Calculated properties

RbH2PO3Te (space group Cm, no. 8) / PBEsol / static dielectric constant κ: 6.6
Sc2GaN3 (space group P-3m1, no. 164) / PBEsol / static dielectric constant κ: 45.9
ScSbO4 (space group Cmmm) / PBE / static dielectric constant κ: 15.2
ordered Sc0.25Al0.75N (space group Pm-3m, no. 221), pressure: 8 GPa / PW91 / static dielectric constant κ: 32.4; vs observed: Sc0.25Al0.75N (wurtzite, P63mc): static permittivity = 12.5 (film, along c, impedance spectroscopy)
CaZn2P2 (space group P-3m1, no. 164), (0001) in-plane biaxial strain of +2% / PBEsol (remark: doubtful) / static dielectric constant κ: 19.8
CaCd2P2 (space group P-3m1, no. 164), uniaxial strain ∥ [11-20]: +0.8% / PBEsol (remark: doubtful) / static dielectric constant κ: 22.2
rocksalt LiCl (space group Fm-3m, no. 225), (001) in-plane biaxial strain of -2% / PBEsol / static dielectric constant κ: 11.4; vs observed: unstrained LiCl (Fm-3m): static permittivity = 11.05 (static)
RbKHgO2 (space group I4mm, no. 107), uniaxial strain ∥ [001]: +2.4% / PBE / static dielectric constant κ: 7.7